Task: estimate the GGA-PBEsol result for BaAu2AlGa [Pmm2].
Answer: volume 22.0 Å³/atom

Q: What does r²SCAN give for In3Ga2AlP6 [Pm] (under 6 GPa)?
A: The volume is 21.4 Å³/atom.

Task: estimate the MACE-MPA-0 (machine-learned potential) result for FeCo2Ge [P4/mmm] (biaxially strained by +1.6% in the (001) plane).
Answer: volume 11.8 Å³/atom

Q: What does HSE06 give for Ba2SeH2 [I4/mmm] (-0.8% [100] uniaxial strain)?
A: The volume is 24.1 Å³/atom.

Q: What does r²SCAN give for Rh3IrAl4 [P4/mmm] (under 2.5 GPa)?
A: The volume is 13.1 Å³/atom.

Q: What does MACE-MPA-0 (machine-learned potential) give for SrCaPb2Se4 [Imma]?
A: The volume is 29.8 Å³/atom.

Task: estimate the r²SCAN result for V3Mo3Si2 [R32].
Answer: volume 13.6 Å³/atom

Task: estimate the LDA result for KAlSe2 [I-42d].
Answer: volume 26.7 Å³/atom

Task: estimate the HSE06 result for Ag6Cu [R-3].
Answer: volume 17.0 Å³/atom

Q: What does AM05 give for ScNi2 [Fd-3m]?
A: The volume is 13.2 Å³/atom.
In the lab, ScNi2 (Fd-3m) shows a volume of 13.72 Å³/atom (diffraction).

Q: What does r²SCAN give for In6GaP2Sb5 [R3m] (under 6 GPa)?
A: The volume is 28.7 Å³/atom.

Q: What does PET-OMat-S (machine-learned potential) give for TiCo4Al3 [P4/mmm] (biaxially strained by -1.2% in the (110) plane)?
A: The volume is 11.8 Å³/atom.

Q: What does rev-vdW-DF2 give for HfZrSe2Te2 [P-3m1]?
A: The volume is 27.3 Å³/atom.

Q: What does r2SCAN-L give for Hg2CuTi-type Mn2CoGe (remark: doubtful)?
A: The volume is 11.8 Å³/atom.

Q: What does GGA-PBEsol give for Pd3NiSn2Sb6 [R-3]?
A: The volume is 22.0 Å³/atom.

Task: estimate the GGA-PBEsol result for Pt8Sn [I4/mmm].
Answer: volume 15.5 Å³/atom

Q: What does r2SCAN+D3(BJ) give for Pt2S2SeTe [P2_1/m]?
A: The volume is 21.2 Å³/atom.

Task: estimate the HSE06+D3 result for MgV2O2F8 [C2/m] (biaxially strained by +1% in the (001) plane).
Answer: volume 14.5 Å³/atom

Q: What does r²SCAN give for PbCdSnTe3 [P3m1] (+2.4% biaxial strain in the (0001) plane)?
A: The volume is 32.4 Å³/atom.

Q: What does r2SCAN+rVV10 give for SrNi3O4 [Cmmm]?
A: The volume is 12.7 Å³/atom.

Q: What does GGA-PBEsol give for MnNi3 [I4/mmm]?
A: The volume is 10.7 Å³/atom.
When MnNi3 (Pm-3m) is measured, the volume is 11.60 Å³/atom (diffraction).

Q: What does r²SCAN give for Nb2TiGeC4 [P3m1]?
A: The volume is 13.4 Å³/atom.

Q: What does GGA-PBEsol give for PtIrNiSi3 [Pm]?
A: The volume is 13.1 Å³/atom.

Q: What does PET-OMAD-S (machine-learned potential) give for Rb2O8IBr [I-4m2] (at 2.5 GPa)?
A: The volume is 17.7 Å³/atom.

Task: estimate the GGA-PBEsol result for In5GaAs3Sb3 [Pmm2] (-0.75% biaxial strain in the (100) plane).
Answer: volume 30.1 Å³/atom

Task: estimate the PET-OMat-S (machine-learned potential) result for Zn4Sn2Te3Se3 [C2/m].
Answer: volume 27.8 Å³/atom

Task: estimate the r²SCAN result for UAuC2 [P4/nmm] (remark: doubtful).
Answer: volume 15.8 Å³/atom

Task: estimate the OFR2 result for FeGaAl [I4mm].
Answer: volume 12.4 Å³/atom

Task: estimate the HSE06 result for La3Sn4Ge2 [C2/m].
Answer: volume 27.7 Å³/atom

Task: estimate the EAM (force field) result for Fe7Ni [Cmmm] (biaxially strained by +1.2% in the (001) plane).
Answer: volume 11.7 Å³/atom

Q: What does HSE06 give for FeAlGe [P4/nmm]?
A: The volume is 14.0 Å³/atom.

Q: What does r2SCAN+rVV10 give for Hf4WSe6Te4 [P3m1]?
A: The volume is 26.4 Å³/atom.